Calculated properties

When V2InC (P63/mmc, hexagonal) is calculated with LDA, the computed band gap is 0.0 eV.
When Sc4CuAuZnAl (R3m) (1 + 1 superlattice) is calculated with r2SCAN+SOC, the computed band gap is 0.0 eV.
We ran HSE06 on BaC2 (C2/m) and found that its mean distance from Ba to its 9 nearest neighbours is 3.100 Å.
We ran HSE06 on SbRh3 (Pm-3m, cubic) and found that its computed band gap is 0.0 eV.
We ran HSE06 on ScGaNb2O8 (P-1, triclinic) (2/2 SL) and found that its density is 5.351 g/cm³, its mean distance to the nearest neighbour is 1.922 Å, its lattice constant a is 4.711 Å, its lattice constant b is 5.633 Å, its lattice constant c is 10.02 Å and its mean distance from Sc to its 6 nearest neighbours is 2.111 Å.
When Nb2NiPt (P2/m) (4 + 4 superlattice) is calculated with PBEsol, the volume is 15 Å³ per atom.
We ran HSE06 on RhAl2 (Fm-3m, cubic) (remark: doubtful: it includes the strain energy of another functional's geometry) and found that its energy of formation is -0.8 eV per atom.
When CsAg2I2Br (Cmcm, orthorhombic) is calculated with r2SCAN, the density is 4.741 g/cm³, the mean distance to the nearest neighbour is 2.987 Å, the lattice constant a is 11.41 Å, the lattice constant b is 14.27 Å, the lattice constant c is 5.869 Å and the mean distance from I to its 2 nearest neighbours is 2.796 Å.
When CaCuBi (F-43m, cubic) is calculated with r2SCAN+D4, the computed band gap is 0.0 eV.
When CrMnP2 (Pmn21) is calculated with PBEsol, the density is 6.101 g/cm³, the mean distance to the nearest neighbour is 2.265 Å, the lattice constant a is 2.971 Å, the lattice constant b is 5.264 Å, the lattice constant c is 5.878 Å and the mean distance from P to its 8 nearest neighbours is 2.375 Å.
When Nb2S3 (P21/m, monoclinic) is calculated with r2SCAN, the energy of formation is -1.3 eV per atom.
When BaSrCaIn2Sb4 (P21/m, monoclinic) (2/2 SL) is calculated with PBEsol, the density of states within about 0.4 eV of the Fermi level is 0.268 states/eV per atom.
When D022 VPd3 is calculated with PBEsol, the volume is 14 Å³ per atom. Experimentally, it has a volume of 14.34 Å³/atom (diffraction).
We ran r2SCAN on BiInAsP (P3m1, trigonal) (3/3 SL) (remark: doubtful: it includes the strain energy of another functional's geometry) and found that its energy of formation is 0.1 eV per atom.
When Mg2SnGeO6 (C2/m, monoclinic) (1/1 SL) is calculated with LDA (remark: doubtful), the hole mass (harmonic mean over directions) is 1.925 m_e.
When CaCoSi (P4/nmm, tetragonal) is calculated with LDA, the density of states within about 0.4 eV of the Fermi level is 0.641 states/eV per atom.